Calculated properties

Within GGA-PBEsol, Hf2VCN2 (P3m1) is found to have a volume of 10.7 Å³/atom.

3C-silicon carbide (F-43m) was studied in GGA-PBEsol, where its lattice constant a equals 4.359 Å, its density equals 3.215 g/cm³, its mean distance to the nearest neighbour equals 1.888 Å and its mean distance from Si to its 4 nearest neighbours equals 1.888 Å. Measurements on it find a = 4.358 Å (β) and a density of 3.2 g/cm³ (cubic, 298 K).

LuPdSb (F-43m) (constrained to the LuNiSb lattice) was studied in PET-OMat-S (machine-learned potential) (remark: without LO-TO splitting), where its highest zone-center phonon frequency equals 194 cm-1.

half-Heusler LuNiSb (F-43m) was studied in LDA (remark: doubtful: the gap is so narrow that the bands may be inverted), where its hole mass (harmonic mean over directions) equals 0.252 m_e. Experimentally, it has a hole mass of 1.2 m_e (300 K, density-of-states mass).

Ti3AlC (Pm-3m) was studied in GGA-PBEsol, where its Poisson's ratio (Hill average) equals 0.227, its longitudinal speed of sound in a polycrystal equals 8.484 km/s, its transverse speed of sound in a polycrystal equals 5.040 km/s and its elastic Debye temperature equals 686.0 K. Experiment gives it a Poisson's ratio of 0.25 (powder).

PtCu2Al (P-3m1) was studied in GGA-PBEsol (remark: without LO-TO splitting), where its highest zone-center phonon frequency equals 331 cm-1.

zinc-blende ZnSe (F-43m) was studied in HSE03, where its computed band gap equals 2.32 eV. In experiments on it, the band gap is 2.7 eV (p-type).

Within RPBE, Ba (barium) (I4/mmm) is found to have a density of states within about 0.4 eV of the Fermi level of 0.984 states/eV per atom, a Drude plasma energy (mean over directions) of 2.952 eV, a resistivity times mean free path, ρλ (mean over directions) of 27.88 10⁻¹⁶ Ω m² and an energy relative to the bcc structure of -1.34 meV/atom.